DFT results

TlSm in I41/amd by PBE -> calculated density 10.10 g/cm3, decomposition energy (negative if stable) 74 meV/atom, density of states at the Fermi level 1.12 per eV per atom
Cu2Ni4CrSb in I4/mmm by PBE -> average volume per atom 12.7 Å³/atom
Ta3HfTe6 in Cm by r²SCAN+rVV10 (remark: the magnetic order is undecided) -> total magnetic moment per atom 0.00 Bohr magnetons per atom
ScNaCs2I6 in Fm-3m by r²SCAN+rVV10 -> calculated direct band gap 2.57 eV; vs expt.: optical gap = 3.1 eV (powder, diffuse reflectance)
FeRb2O3 in C2/c, species: H2O by r²SCAN+U -> −ΔE_rxn for H2O uptake 1.94 eV per molecule, first-step H2O uptake by mass 2.0 %
Sn2BrF3 in Cmcm by HSE06 -> calculated direct band gap 3.44 eV
Bi2AgNa3O6 in C2 by r2SCAN -> total magnetic moment per atom 0.00 Bohr magnetons per atom
HfZr4Sb4 in P-31m by r2SCAN -> average volume per atom 22.1 Å³/atom
AgBa2Sb in Fm-3m by r2SCAN -> calculated density 5.80 g/cm3, decomposition energy (negative if stable) 56 meV/atom, cohesive energy of the solid 3.24 eV atom⁻¹
Sr2Cu2O5 in Pmma by r2SCAN -> average volume per atom 12.6 Å³/atom
VCaP2Se6 in P2/c by r²SCAN+rVV10 -> enthalpy of formation -0.80 eV atom⁻¹
NbIn2CsSe6 in P1 by HSEsol -> average volume per atom 31.4 Å³/atom
TlY2Li in Fm-3m by r2SCAN -> enthalpy of formation -0.30 eV atom⁻¹
Al3ZnGd2 in P63/mmc by PBE, from the elastic constants -> compressional wave speed in the polycrystal 4.60 km/s, polycrystalline transverse sound velocity 2.73 km/s, ΘD (elastic) 329 K
K2(ClO2)(ClO4) in P21/m by G0W0 with the Bethe-Salpeter equation (from r²SCAN) -> calculated optical band gap (G0W0-BSE) 3.82 eV, lowest direct excitonic transition energy from G₀W₀ and the Bethe–Salpeter equation 3.83 eV, calculated binding energy of the exciton associated with the optical gap 3.51 eV
CdBiS2Br in C2/m by DD-r²SCANH with spin-orbit coupling -> DD-r²SCANH direct–fundamental gap difference Eg,dir − Eg 0.01 eV
In2Na in Fd-3m by r2SCAN -> average volume per atom 27.3 Å³/atom
IrMn2 in Pnma, double counting: fixed, kelvin: 600 by PBEsol+DMFT at 600 K with a fixed double counting -> spectral weight on magnetic ions normalised to the total at the poorer edge of the DMFT energy gap, assigned 0 if there is no gap or a broad band sets it 0.0 %
tetragonal AgCsCl2 by HSE06 -> calculated VBM–CBM gap 3.70 eV; vs expt.: AgCsCl2 (Cmcm): optical gap = 4.38 eV (powder, indirect, microcrystals grown with NaCl additive (Na/Ag = 0.5), Tauc plot)
TiTaO4 in C2/m by r²SCAN+rVV10 -> maximum local magnetic moment 0.64 μB, magnetization 0.17 T, absolute DOS spin polarization at EF 86 %, energy of the lowest non-ferromagnetic order relative to the ferromagnetic state 15 meV per magnetic atom
EuPO3F in P21/m by r²SCAN+U, with Eu²⁺ and U = 5 eV -> electronic band gap from Hubbard-corrected r2SCAN with 4f states included 3.72 eV
PdICl in P21/c by HSE06 -> calculated VBM–CBM gap 1.78 eV
CsLu2O4H in I4mm by HSE06 -> calculated direct band gap 4.18 eV
K2InH6B in P21/c by r²SCANh -> total magnetic moment per atom 0.00 Bohr magnetons per atom